First-principles data

Formula; Symmetry; Case; Method; Remark; Result; observed
Re6GaIr; P4/mmm; 1/1 superlattice; LDA; -; density of states within about 0.4 eV of the Fermi level 0.986 states/eV per atom; -
MnSO4; Cmcm; -; PBE+U; -; volume 12.3 Å³ per atom; volume 12.09 Å³/atom (diffraction)
SnO2; -; sheet; PBE+D3(BJ); -; formation energy -1.48 eV per atom; -
TiSe2; -; sheet, two layers, parallel, Se over Ti; WC; doubtful; electron affinity 5.85 eV; -
ZnHgS2; P3m1; -; PET-OMat-S (machine-learned potential); -; "shear modulus (Hill average) 23.84 GPa; Young's modulus (Hill average) 62.88 GPa; elastic constant C11 84.69 GPa; elastic constant C12 42.16 GPa; elastic constant C13 39.10 GPa; elastic constant C33 114.0 GPa"; -
TaNbSi2C4; P3m1; 2/2 superlattice; PBEsol; -; volume 12.2 Å³ per atom; -
InAlO3; P6_3/mmc; -; r2SCAN; -; calculated band gap 3.02 eV; -
PtTe; -; 2D sheet, double layer, interlayer rotation 180°, Te at the Pt top site; r2SCAN; -; work function 4.78 eV; -
Cu2InSb; Pmn2_1; -; PBE; -; density of states within about 0.4 eV of the Fermi level 0.353 states/eV per atom; -
HfVAl2Sb2; F222; -; r2SCAN; -; density of states within about 0.4 eV of the Fermi level 0.447 states/eV per atom; -
Al2Ga2P2AsSb; P-4; 2/2 superlattice; PBEsol; -; volume 22.8 Å³ per atom; -
Li2SrTaNbO7; P4/mmm; 2/2 superlattice; MACE-MPA-0+D3(BJ) (machine-learned potential); -; volume 12.0 Å³ per atom; -